K2ZnCoH6 in P-3m1, trigonal by rev-vdW-DF2+SOC -> DOS near E_F (about ±0.2 eV) 0.274 states/eV per atom, maximum spin magnetic moment on a single atom 0.355 μ_B, magnitude of the largest atomic orbital magnetic moment 0.015 μ_B
MgNi5 in Cmmm, orthorhombic by DFT-PBEsol -> compression modulus 173 GPa
AgTlVF6 in F-43m, cubic by DFT-PBEsol -> volume 16.9 Å3/atom
Ce2STeH2 in P-3m1, trigonal by SevenNet-l3i5 (machine-learned potential) -> ΔE_f -1.29 eV per atom
C11H20N2O3 in P1, triclinic, external pressure of 2 GPa by optB88-vdW -> theoretical bandgap energy 4.89 eV
SbNiF6 in R-3, rhombohedral by HSE12s -> maximum spin magnetic moment on a single atom 1.788 μ_B
B6As5Sb in Pm, monoclinic by PET-OMat-S (machine-learned potential) -> ΔE_f 0.09 eV per atom
ordered In0.2Ga0.2Al0.6Sb in Cm, monoclinic, +1.6% biaxial strain parallel to (001), zero out-of-plane strain by DFT-r2SCAN -> conduction-band effective mass 0.06 m0
C16H10HgN4S4 in C2, monoclinic, (001) plane strained biaxially by -0.8% by rVV10 -> volume 12.1 Å3/atom [experimental value: unstrained C16H10HgN4S4 (C2): volume = 12.51 Å³/atom (105 K, diffraction)]
BiSeI in P21/m, monoclinic by r2SCAN+rVV10 -> conduction-band effective mass 0.25 m0
Ba2Pt in R-3m, rhombohedral by DFT-HSE06 -> theoretical bandgap energy 0.00 eV
Nd2FeCrO6 in P4/mmm, tetragonal by DFT-PBEsol -> total magnetic moment per atom 1.16 Bohr magnetons per atom
Rb2GeBr4 in I4/mmm, tetragonal by DFT-r2SCAN -> volume 37.0 Å3/atom
W2Ta3Ni in P4/mmm, tetragonal by rev-vdW-DF2 -> DOS near E_F (about ±0.2 eV) 0.951 states/eV per atom
PbZrP2O8 in C2/m, monoclinic by DFT-HSE06 -> volume 14.4 Å3/atom
Ni4Cu5In3 in P3m1, trigonal by MACE-MPA-0 (machine-learned potential) -> volume 13.7 Å3/atom
BaPbTi2O6 in Amm2, orthorhombic by DFT-r2SCAN -> ΔE_f -3.01 eV per atom
Sr2CaAsPO8 in R3m by DFT-HSE06 -> theoretical E_g^dir 6.532 eV, median photon energy of the optical transitions 12.92 eV
H-phase Ti2AlC, (10-10) plane strained biaxially by +3% by DFT-HSE06 -> theoretical bandgap energy 0.00 eV [experimental value: unstrained Ti2AlC (MAX phase, P63/mmc): band gap = 0 eV (a metal, no gap)]
Pb4CdSe3Te2 in R-3m, rhombohedral by PET-OMat-S (machine-learned potential) -> compression modulus 45 GPa
MgMnSe2 in P-4m2, tetragonal, (001) plane strained biaxially by -1% by DFT (LDA) -> total magnetic moment per atom 1.25 Bohr magnetons per atom
ordered Sn1.5Ge1.5Cl8 in P1, triclinic by DFT (LDA) -> hole eff. mass (directional harmonic avg.) 1.485 m0
AgNCO in P21/m, monoclinic by HSE06+D3 (remark: doubtful) -> hole eff. mass (directional harmonic avg.) 1.464 m0
CaCoNiGa2 in P42/mmc, tetragonal by MACE-MPA-0 (machine-learned potential) (remark: without LO-TO splitting) -> highest-frequency Γ mode without LO–TO splitting 234 cm^-1
PdAu4Ag in F-43m, cubic by EAM (force field) (remark: without LO-TO splitting) -> highest-frequency Γ mode without LO–TO splitting 205 cm^-1
CoPdSi4 in R-3m, rhombohedral by DFT-r2SCAN -> theoretical bandgap energy 0.00 eV
AlSCl in R3m by HLE17 -> photon energy at which the absorption coefficient reaches 10 μm⁻¹ 5.816 eV, R(589 nm) 9.514 %, index of refraction at 589 nm 1.892, extinction coefficient k at 589 nm 0.000, index of refraction at 193 nm 2.780, extinction coefficient k at 193 nm 0.334
Sc2TiLaO6 in R3, rhombohedral by DFT-PBEsol -> theoretical bandgap energy 0.00 eV
PdAgSn4 in P4/mmm, tetragonal by DFT-r2SCAN -> volume 24.1 Å3/atom
LiCoCl3 in Cmc21, orthorhombic, magnetic ordering: ferromagnetic by PBEsol+SOC -> total magnetic moment per atom 0.60 Bohr magnetons per atom
Na2AlH5 in P4/mmm, tetragonal by SevenNet-0 (machine-learned potential) -> volume 12.0 Å3/atom
SrTa2O6 in P4/mmm, +2% biaxial strain in the (001) plane, other dimensions held by DFT-r2SCAN (remark: doubtful) -> hole eff. mass (directional harmonic avg.) 1.506 m0